First-principles data

With PET-MAD-S 1.6+D3(BJ) (machine-learned potential), we obtain for B1 ZnO (biaxial ε∥ = -1%, (001) plane) (remark: without LO-TO splitting) a maximum zone-center phonon frequency (no LO-TO splitting) of 303 cm⁻¹. Experimentally, ZnO (P63mc) has a highest zone-centre phonon of 552 cm⁻¹ (the silent B1 mode, at 10 K, by inelastic neutron scattering, on a single crystal).